Calculated properties

Experiment gives unstrained VPt3 (I4/mmm) a saturation moment per atom of 0.025 μB (4.2 K, high-field magnetization to 150 kOe). DFT-r2SCAN gives TiAl3-type VPt3 (+0.75% biaxial strain in the (100) plane) a magnetic moment per atom of 0.3 μB per atom. DFT-PBEsol predicts that rhombohedral Zr2OsCo (R-3m) (+3% biaxial strain in the (110) plane) (remark: not the ground state) has a magnetic moment per atom of 0.0 μB per atom. As measured, MnSe2 (P-3m1) has a saturation moment per atom of 1.3 μB (monolayer, film, approximate, MBE-grown on GaSe-seeded GaAs). DFT-HSE06 gives trigonal MnSe2 (manganese diselenide) (P-3m1) (spins parallel) a magnetic moment per atom of 1.0 μB per atom. DFT-HSE06 predicts that trigonal Li14Mn2O9 (P-3) has a magnetic moment per atom of 0.4 μB per atom. HSE06+D3(BJ) predicts that monoclinic HfZrVTe6 (Cm) (spins alternating (110) planes) has a magnetic moment per atom of 0.0 μB per atom. In the lab, CeSi (Pnma) shows a saturation moment per atom of 0.875 μB (orthorhombic FeB-type, single crystal). PBEsol+SOC gives CeSi (Pnma) a magnetic moment per atom of 0.2 μB per atom. As measured, Mn3Ge (D0_22, I4/mmm) has a saturation moment per atom of 0.23 μB (298 K, composition Mn3.4Ge). DFT (LDA) gives Mn3Ge (Pm-3m) (spins 120° order) a magnetic moment per atom of 0.0 μB per atom. DFT-PBEsol predicts that BaCrS2 (P4/nmm) (spins up-down-up-down) has a magnetic moment per atom of 0.0 μB per atom. HISS predicts that rhombohedral Ti2Nb2CrN5 (R-3m) (R-3m order with 29% unlike pairs) has a magnetic moment per atom of 0.3 μB per atom. DFT-PBEsol gives monoclinic Gd4SnPTe2 (P2/m) a magnetic moment per atom of 3.5 μB per atom. DFT-HSE06 gives rhombohedral La2NiAlO6 (R-3) (spins ferromagnetic) a magnetic moment per atom of 0.1 μB per atom. HISS predicts that trigonal Na2IrF6 (sodium hexafluoroiridate(IV)) (P-31m) (at 5 GPa) has a magnetic moment per atom of 0.1 μB per atom. DFT (LDA) predicts that cubic PtCo3 (Pm-3m) (on the lattice of PtCu3) has a magnetic moment per atom of 1.4 μB per atom. PBEsol+SOC predicts that NpSbTe (P4/nmm) has a magnetic moment per atom of 1.1 μB per atom. DFT-PBEsol gives tetragonal RhCo3Ag3Cu (P-4m2) (-2.25% biaxial strain in the (110) plane) a magnetic moment per atom of 0.7 μB per atom. DFT (LDA) predicts that trigonal TaMoCo (P3m1) has a magnetic moment per atom of 0.2 μB per atom. HISS gives ludlockite PbFe4As10O22 (+1% biaxial strain in the (001) plane) (remark: not the ground state) a magnetic moment per atom of 0.5 μB per atom. OFR2 gives Mg2Ru3O8 (C2/m) a magnetic moment per atom of 0.1 μB per atom. rSCAN gives LiFeBr2I2 (C2) (-0.75% biaxial strain in the (001) plane) a magnetic moment per atom of 0.0 μB per atom. DFT-r2SCAN predicts that rhombohedral GaCoF6 (R-3) (at 10 GPa) has a magnetic moment per atom of 0.5 μB per atom. MN15-L predicts that vacancy-ordered double perovskite potassium hexabromoosmate (+2% uniaxial strain along [111]) has a magnetic moment per atom of 0.2 μB per atom. DFT-HSE06 predicts that UCoP2 (I4/mmm) has a magnetic moment per atom of 0.7 μB per atom. In experiments on unstrained Ni (fcc, Fm-3m), the saturation moment per atom is 0.6 μB. r2SCAN-L gives hcp nickel (+1.5% uniaxial strain along [0001]) a magnetic moment per atom of 0.7 μB per atom. DFT-HSE06 gives monoclinic MoAu5 (P2/m) a magnetic moment per atom of 0.0 μB per atom. rSCAN gives tetragonal CoGaGe (P4/nmm) (+2.4% biaxial strain in the (001) plane) a magnetic moment per atom of 0.2 μB per atom. WC gives rhombohedral CrCoF6 (R-3) a magnetic moment per atom of 0.1 μB per atom. sX-LDA predicts that trigonal Hf3Ta2CrN6 (P3m1) has a magnetic moment per atom of 0.2 μB per atom. PBEsol+SOC gives cubic HoGa2 (holmium digallide) (Fd-3m) (on the lattice of HoAl2) a magnetic moment per atom of 1.2 μB per atom. DFT (LDA) gives Ba6Mn2N6O (R-3) a magnetic moment per atom of 0.1 μB per atom. When MnAlGe (P4/nmm) is measured, the saturation moment per atom is 0.567 μB (Cu2Sb type). optB88-vdW predicts that Cu2Sb-type MnAlGe (P4/nmm) has a magnetic moment per atom of 0.6 μB per atom. rev-vdW-DF2 predicts that hexagonal PuAl2 (P6/mmm) (remark: not the ground state) has a magnetic moment per atom of 1.7 μB per atom. r2SCAN-L gives Mn4Fe2GaSn (Pmmm) a magnetic moment per atom of 1.6 μB per atom.